First-principles data

Compound  Space group  Case  Theory  Result  expt.
CaO₆Pb₂Ru  P2₁/c  -  r2SCAN  bulk modulus 119 GPa  -
clinopyroxene CaCoGe₂O₆  -  -  r2SCAN+U  largest atomic moment 2.62 μB; magnetisation 0.00 T; lead of parallel spins over the best other order -3 meV per magnetic atom  ordered moment 3.28 μB (for Co, 1.4 K, neutron powder diffraction)
Zr2TiC3  P-3m1  -  r2SCAN  bulk modulus 237 GPa  -
Co₂Ga₃Mn  P4/mmm  (1 1 0) facet  r2SCAN  work function 4.69 eV  -
GaMnO₅Sn  Pnnm  -  r2SCAN+U  volume 14.1 Å³ per atom  -
Mo₃Ru  Pm3̄n  -  r2SCAN  energy of formation 0.06 eV per atom  -
MnOs  Pmma  (100) surface  r2SCAN  work function 4.71 eV  -
Al₄O₈Si  P1̄  temperature: 600  r2SCAN  lattice thermal conductivity along c at 600 K by the Boltzmann equation in r2SCAN 6.78 W/(m K)  -